| Crystal | Symmetry | System | experiment | Theory | Result |
|---|---|---|---|---|---|
| Co2C | #58 | +1.2% uniaxial strain along [100] | - | r2SCAN | longest distance from C to its first shell of neighbours 1.887 Å; mean transverse strain -0.406 % |
| Ti2Se | P4/nmm | - | Ti2Se (Pnnm): volume 16.46 Å³/atom (diffraction) | HSE12s+SOC | volume 18.8 Å³ per atom |